First-principles data

HISS predicts that the gold chromium oxide Au₂CrO₂ (space group P-3m1) ((0001)-plane biaxial strain: +0.5%) has a calculated band gap of 0.0 eV.
DFT-HSE06 gives ScTaO4 (space group C2/c) (on the lattice of YTaO4) a calculated band gap of 5.2 eV.
DFT-PBEsol gives Nb3CrMo4 (space group P4/mmm) (on the lattice of Nb3TiMo4) a calculated band gap of 0.0 eV.
optB88-vdW predicts that the tantalum antimonide TaSb₂ (space group I4/mmm) (in the HfSb₂ lattice) has a calculated band gap of 0.0 eV. As measured, unstrained TaSb2 (C2/m) has a band gap of 0 eV (a metal, no gap).
PBE0 gives the scandium indium aluminum nitride Sc₂In₂AlN₅ (space group R-3m) a calculated band gap of 3.4 eV.
DFT-r2SCAN gives CaMgAu₂ intermetallic (space group P4/mmm) (+2.4% shear deformation between [100] and [001]) a calculated band gap of 0.0 eV.
HISS predicts that the zinc sulfide ZnS (space group P3m1) ((0001)-plane biaxial strain: +2.4%) has a calculated band gap of 3.7 eV. Experiment gives unstrained ZnS (phase not stated) a band gap of 3.8 eV (298 K).
r²SCAN+D3(BJ) gives the lanthanum aluminum oxide LaAlO₃ (space group P6₃/mmc) a calculated band gap of 4.1 eV. In the lab, LaAlO3 (perovskite, R-3c) shows a band gap of 5.6 eV.
PBEsol0 predicts that Ba₂YSbO₆ (space group R-3) (in the Ba₂BiSbO₆ lattice) has a calculated band gap of 5.9 eV.
GW (G0W0 from r²SCAN) gives h-BN (space group P63/mmc) (-0.75% uniaxial strain along [1-100]) a calculated band gap of 6.1 eV. As measured, unstrained BN (hexagonal, P63/mmc) has a band gap of 5.96 eV (indirect).
DFT-HSE06 predicts that In2GaAl2Sb5 (space group R3m) (at 2 GPa) has a calculated band gap of 0.7 eV.
DFT-PBEsol predicts that ZrCuGeSi (space group P4/nmm) has a calculated band gap of 0.0 eV.
HISS predicts that Ti₄AsPS₄ (space group P2/m) has a calculated band gap of 0.0 eV.
DFT-r2SCAN predicts that Ag₂Al₂Se₂TeS (space group P1) (under 2 GPa) has a calculated band gap of 1.9 eV.
DFT-PBEsol predicts that LaIn₂O₄I (space group P4/mmm) has a calculated band gap of 0.0 eV.
M08-HX gives In₃Al₃PSb₅ (space group P3m1) a calculated band gap of 2.4 eV.
PBEsol+D3(BJ) gives the cesium lead indium chloride CsPbInCl₆ (space group P312) a calculated band gap of 3.4 eV.
DFT-HSE06 predicts that Hg₃Se₂Te (space group Pmm2) has a calculated band gap of 0.0 eV.
MS-PBEl gives the magnesium oxide MgO₂ (space group Pa-3) ((001)-plane biaxial strain: -1.5%) a calculated band gap of 4.5 eV. In experiments on MgO2 (Pa-3), the optical gap is 4.41 eV (nanostructure, UV-Vis absorption).
DFT-HSE06 predicts that yellow-phase CsPbI₃ has a calculated band gap of 3.2 eV.
DFT-r2SCAN gives HfZrBi (space group I4/mmm) a calculated band gap of 0.0 eV.
OFR2 gives YAgCuIn intermetallic (space group F-43m) (in the ScAgCuIn lattice) a calculated band gap of 0.0 eV.
optB88-vdW predicts that RbTaF6 (space group Fm-3m) has a calculated band gap of 6.6 eV.
rMS-RPBEl predicts that the yttrium hafnium phosphide Y₂HfP₃ (space group I4/mmm) has a calculated band gap of 0.0 eV.